Calculated properties

crystal  symmetry  observed  functional  result
LiCaP  P4/nmm  -  LAK  ρ_calc 2.25 g/cc; energy relative to competing phases 15 meV/atom
ZnPdCl6  R3  -  r2SCAN+rVV10  reaction energy for Cl₂ evolution 1.01 eV per molecule; first-stage gravimetric Cl₂ release capacity 9.2 %
sodium chromium telluride (NaCrTe₂)  Fd3̄m, #227  NaCrTe2 (P-3m1): saturation moment per atom 0.65 μB (single crystal, in a saturating field, 2 K, SQUID magnetometry)  PBE  net spin moment 0.75 μB per atom
rubidium vanadium bromide (RbVBr₃)  P6₃/mmc, #194  volume 29.85 Å³/atom (diffraction)  r2SCAN  average volume per atom 30.4 Å^3/atom
HfGeF₈  P4₂/m, #84  -  HSE06  calculated lowest direct bandgap 8.73 eV
cesium copper selenide (CsCuSe₄)  P2₁2₁2₁, #19  -  r2SCAN  average volume per atom 30.2 Å^3/atom
BaTe₂O₇  Imma, #74  -  PBE  net spin moment 0.00 μB per atom
thallium copper indium selenide (TlCu₂InSe₄)  I4̄2m, #121  -  r2SCAN  net spin moment 0.00 μB per atom
sodium titanium bismuth oxide (Na₂Ti₂Bi₂O)  I4/mmm, #139  -  r2SCAN  average volume per atom 21.3 Å^3/atom
strontium protactinium oxide (SrPa₂O₆)  Immm, #71  -  an optimally tuned hybrid (PBE-based)  tuned fraction of short-range exact exchange 22.6 %; spread of the WF selected for tuning 1.27 Å²
K₂PdTeO₅  Imma, #74  -  r2SCAN  G 49 GPa; E-modulus 126 GPa
KNb₂(CN)₆  Amm2, #38  -  r2SCAN  average volume per atom 24.6 Å^3/atom